Computed values

Compound  Space group  Case  Method  Result  lab value
1T-NiTe$_{2}$  P$\bar{3}$m1  -  DFT (PBE)  magnetization M 0.00 μB per atom  -
CrF$_{6}$Ga  R$\bar{3}$  -  DFT (PBE)  atomic volume 12.5 Å^3/atom  -
Co$_{5}$Mn$_{8}$Pd$_{3}$  Pm$\bar{3}$m  -  r2SCAN meta-GGA  formation energy -0.20 eV atom⁻¹  -
Na3MoF6  P21/c  -  a test of r2SCAN+U's magnetic order (no splitting calculated)  mean altermagnetic spin-splitting energy calculated with the HSE06 hybrid functional 0.000 eV  -
Co$_{2}$Cs$_{5}$O$_{7}$  Fmmm  -  r2SCAN+U  calculated density 4.15 g cm⁻³  -
cubic antiperovskite CInNi$_{3}$  -  -  r2SCAN meta-GGA  formation energy -0.05 eV atom⁻¹  -
BGa$_{3}$H$_{16}$Li$_{4}$  Pm  -  r2SCAN meta-GGA  magnetization M 0.00 μB per atom  -
Fe$_{2}$MnO$_{4}$  Pmma  -  r2SCAN meta-GGA  atomic volume 10.7 Å^3/atom  Fe2MnO4 (Fd-3m): volume = 10.96 Å³/atom (diffraction)
Cu$_{3}$LiSe$_{3}$  R$\bar{3}$m  -  r2SCAN meta-GGA  formation energy -0.44 eV atom⁻¹  -
B$_{6}$NbSc$_{2}$  P6/mmm  -  r2SCAN meta-GGA  calculated bandgap energy 0.00 eV  -
As$_{2}$Be$_{2}$LiNa  P6$_{3}$/mmc  -  r2SCAN meta-GGA  bulk modulus 49 GPa  -
Cl$_{3}$MnNa  R$\bar{3}$  element: Mn  PBEsol+U+V  mean Hubbard parameter U from linear-response calculations 5.05 eV; mean extended Hubbard parameter V for metal–ligand pairs (linear response) 0.01 eV; fraction of d character at the top of the valence band in PBEsol+U+V 19 %  -